TaNb2W4Cr (R-3m) by r2SCAN => mean atomic volume 16.1 Å^3/atom
calcium chloride (Pnma) by r2SCAN+rVV10+SOC (remark: doubtful: it relaxed to a cell whose proportions differ from the given one's by over 8%) => mean atomic volume 27.9 Å^3/atom [experiment: CaCl2 (Pnnm): volume = 28.09 Å³/atom (diffraction)]
Ba2CoO2Cl2 (I4/mmm) by rev-vdW-DF2 => mean atomic volume 19.6 Å^3/atom
IrAuS4 (P2/m) by r2SCAN => mean atomic volume 18.9 Å^3/atom
Ag9Au (Pmmm) by EAM (force field) => mean atomic volume 17.0 Å^3/atom
Pd8Al (I4/mmm), at 3 GPa by r2SCAN => mean atomic volume 14.5 Å^3/atom
Ca4Bi3SbO14 (C2/m) by r2SCAN => mean atomic volume 13.9 Å^3/atom
ScZrFeGe2 (C2/m) by MACE-MPA-0 (machine-learned potential) => mean atomic volume 17.1 Å^3/atom
TiMoN (I41md), +1% uniaxial strain along [110] by PET-OMat-S (machine-learned potential) => mean atomic volume 12.4 Å^3/atom
UAsSe (P4/nmm) by r2SCAN => mean atomic volume 23.1 Å^3/atom [experiment: volume = 22.11 Å³/atom (diffraction)]
WMoRuIr5 (Pmm2) by r2SCAN => mean atomic volume 14.4 Å^3/atom
titanium(III) sulfide (R-3), +3% [11-20] uniaxial strain by r2SCAN+D3(BJ)-ATM => mean atomic volume 17.7 Å^3/atom